Computed values

RbBSe3(001) surface (P21/c, #14), film thickness 11.9 Å by HSE06@PBE → conduction band minimum below the vacuum level 2.75 eV
AlScN2(101) surface (I41/amd, #141), film thickness 7.7 Å by PBEsol → conduction band minimum below the vacuum level 2.07 eV
Ca2Ti2MnO8 (C2/m), (110) surface, 10.4 Å film by PBEsol → conduction band minimum below the vacuum level 3.60 eV
CdZnSe2 (R3m), (11-20) surface, 8.1 Å film by PBE+D3(BJ) → conduction band minimum below the vacuum level 3.96 eV
GaInAs2(11-20) surface (P3m1, #156), film thickness 4.2 Å by PBEsol → conduction band minimum below the vacuum level 3.73 eV
TiInF4(110) surface (P-43m, #215), film thickness 7.2 Å by PBE → conduction band minimum below the vacuum level 2.93 eV
orthorhombic tridymite (silicon dioxide) (C2221, #20), (110) facet, film thickness 4.4 Å by PBEsol → conduction band minimum below the vacuum level 3.05 eV; vs measured: SiO2 (phase not stated): electron affinity 0.9 eV
TiPBr (P3m1, #156), two-dimensional (2D) nanosheet, 3-layer slab by r²SCAN+D3(BJ) (remark: doubtful) → conduction band minimum below the vacuum level 4.13 eV
Mg3SSe2(10-10) surface (P-3m1, #164), film thickness 9.8 Å by HSE06@PBE → conduction band minimum below the vacuum level 3.36 eV
HfSSe, sheet, under +2.4% of biaxial strain in its plane by PBE (remark: doubtful) → conduction band minimum below the vacuum level 4.94 eV
corundum-type In2O3 (R-3c), (0001) surface, 7.3 Å film by PBEsol → conduction band minimum below the vacuum level 5.09 eV; vs measured: In2O3 (Ia-3): electron affinity 4.45 eV
Cu2ClBr(010) surface (Pmc21, #26), film thickness 13.2 Å by LDA → conduction band minimum below the vacuum level 4.40 eV
GaAlP2 (R3m), (11-20) surface, 3.9 Å film by HSE06@PBE → conduction band minimum below the vacuum level 3.50 eV
zinc blende cadmium telluride(110) surface, film thickness 6.9 Å by r²SCAN → conduction band minimum below the vacuum level 3.50 eV; vs measured: CdTe (F-43m): electron affinity 4.28 eV
Mo3SeS5, sheet by AM05 (remark: doubtful) → conduction band minimum below the vacuum level 4.29 eV
SnGeO4 (P-421m), (001) surface, 18.3 Å film by PBEsol → conduction band minimum below the vacuum level 5.73 eV
ZnMgO2(11-20) surface (P3m1, #156), film thickness 8.2 Å by PBEsol → conduction band minimum below the vacuum level 3.65 eV
ScSb3Se2Te4, two-dimensional (2D) nanosheet by LDA (remark: doubtful) → conduction band minimum below the vacuum level 4.10 eV
lithium gallium oxide (LiGaO2) (P41212, #92), (001) facet, film thickness 4.8 Å by HSE06@PBE → conduction band minimum below the vacuum level 3.16 eV
chalcopyrite CuInSe2 (I-42d), (110) surface, 8.3 Å film by LDA → conduction band minimum below the vacuum level 4.53 eV; vs measured: CuInSe2 (chalcopyrite, I-42d): electron affinity 4.58 eV (300 K)
stannic oxide (SnO2) (P3221, #154), (0001) facet, film thickness 6.3 Å by PBE → conduction band minimum below the vacuum level 6.31 eV; vs measured: SnO2 (P42/mnm): electron affinity 4.8 eV
SnSb2Te4 (R-3m, #166), two-dimensional (2D) nanosheet, 2-layer slab by r²SCAN → conduction band minimum below the vacuum level 4.28 eV
ZnNaP(100) surface (P4/nmm, #129), film thickness 10.0 Å by PBEsol → conduction band minimum below the vacuum level 3.22 eV
IrSbTe(100) surface (Pca21, #29), film thickness 16.0 Å by PBEsol → conduction band minimum below the vacuum level 4.62 eV